{"compound": "RbCl (rubidium chloride)", "space_group": "Pm-3m", "system": "(110)-plane biaxial strain: -0.5%", "method": "PBEsol+SOC", "remark": "doubtful", "hole mass (harmonic mean over directions) [m_e]": 1.377}
{"compound": "CuPt-ordered In2AsSb", "space_group": "R3m", "method": "LDA", "remark": "doubtful", "density of states within about 0.2 eV of the Fermi level [states/eV per atom]": 0.031}
{"compound": "WNbS4", "system": "2D form", "method": "PBE", "density of states within about 0.2 eV of the Fermi level [states/eV per atom]": 0.443}
{"compound": "Hf8N5", "space_group": "P-4m2", "system": "+1.2% uniaxial strain along [001]", "method": "PBEsol", "volume [Å³/atom]": 14.0}
{"compound": "Ni2W3", "space_group": "I4/mmm", "method": "r2SCAN", "remark": "doubtful: it includes the strain energy of another functional's geometry", "formation energy [eV/atom]": 0.05}
{"compound": "Ru2Si", "space_group": "P63/mmc", "system": "under an applied pressure of 16 GPa", "method": "PBEsol", "density of states within about 0.2 eV of the Fermi level [states/eV per atom]": 1.225}
{"compound": "Zr4Co7Ge6", "space_group": "Im-3m", "system": "-3% uniaxial strain along [001]", "method": "PBE", "density of states within about 0.4 eV of the Fermi level [states/eV per atom]": 0.539, "energy relative to the unstrained cell [meV/atom]": 9.474, "uniaxial stress, positive in tension [GPa]": -7.123}
{"compound": "RuHfSn2O6", "space_group": "P4/mmm", "system": "under an applied pressure of 4 GPa", "method": "SevenNet-l3i5 (machine-learned potential)", "volume [Å³/atom]": 13.0}
{"compound": "bcc elemental antimony", "method": "SCAN", "volume [Å³/atom]": 26.2, "observed": "Sb (R-3m): volume = 30.14 Å³/atom (diffraction)"}
{"compound": "Mo2Te3S", "system": "2D form, biaxial in-plane strain ε = +4.8%", "method": "optB88-vdW", "energy relative to the unstrained cell [meV/atom]": 53.74, "mean in-plane stress, positive in tension [N/m]": 4.638}
{"compound": "NaBe2BO3F2", "space_group": "R32", "method": "r2SCAN", "remark": "doubtful: it relaxed to a cell whose proportions differ from the given one's by over 8%", "hole mass (harmonic mean over directions) [m_e]": 2.377}
{"compound": "InGa3Te4", "space_group": "P3m1", "system": "+2% uniaxial strain along [1-100]", "method": "PBE+D3(BJ)", "volume [Å³/atom]": 31.4}
{"compound": "ZnCuNI", "space_group": "R3m", "method": "LDA", "remark": "doubtful: it includes the strain energy of another functional's geometry", "formation energy [eV/atom]": 0.25}
{"compound": "Co11Ru", "space_group": "Pmm2", "system": "biaxially strained by -3% in the (001) plane, cell otherwise fixed", "method": "PBE", "mean distance to the nearest neighbour [Å]": 2.412, "shortest distance from Co to its first shell of neighbours [Å]": 2.392, "longest distance from Co to its first shell of neighbours [Å]": 2.535}
{"compound": "MgZn6O7", "space_group": "C2/m", "system": "+2.4% uniaxial strain along [010], other dimensions held", "method": "r2SCAN", "remark": "doubtful", "hole mass (harmonic mean over directions) [m_e]": 1.062}
{"compound": "wurtzite SiGe", "space_group": "P63mc", "system": "+2.4% uniaxial strain along [11-20]", "method": "r2SCAN", "volume [Å³/atom]": 21.8}
{"compound": "hexagonal germanium(IV) oxide", "method": "MACE-MPA-0 (machine-learned potential)", "volume [Å³/atom]": 14.4, "observed": "volume = 13.53 Å³/atom (diffraction)"}
{"compound": "Sc2Au2Sn", "space_group": "P4/mbm", "method": "r2SCAN", "density of states within about 0.2 eV of the Fermi level [states/eV per atom]": 0.369}
{"compound": "LaTiO3 (lanthanum titanium trioxide)", "space_group": "P3m1", "method": "HSEsol", "theoretical band gap [eV]": 0.00, "observed": "LaTiO3 (Pnma): band gap = 0.2 eV (300 K, optical conductivity)"}
{"compound": "GaY2N3", "space_group": "I4/mmm", "method": "PET-OMat-S (machine-learned potential)", "remark": "without LO-TO splitting", "highest zone-center phonon frequency [cm-1]": 694}
{"compound": "Ir2Pt2GeSi3", "space_group": "Pm", "method": "vdW-DF", "density of states within about 0.2 eV of the Fermi level [states/eV per atom]": 0.144}
{"compound": "K2AgF4", "space_group": "I4/mmm", "system": "+1.5% biaxial strain in the (110) plane", "method": "PBEsol", "volume [Å³/atom]": 17.5, "observed": "unstrained K2AgF4 (Cmce): volume = 17.95 Å³/atom (200 K, diffraction)"}
{"compound": "SnCd2GeO6", "space_group": "R3", "method": "SevenNet-l3i5+D3(BJ) (machine-learned potential)", "shear modulus (Hill average) [GPa]": 71.76, "Young's modulus (Hill average) [GPa]": 187.7, "elastic constant C11 [GPa]": 309.9, "elastic constant C12 [GPa]": 148.7, "elastic constant C13 [GPa]": 107.8, "elastic constant C33 [GPa]": 184.4}
{"compound": "K2Ca2AsSb", "space_group": "P4mm", "method": "PBE", "theoretical band gap [eV]": 1.39}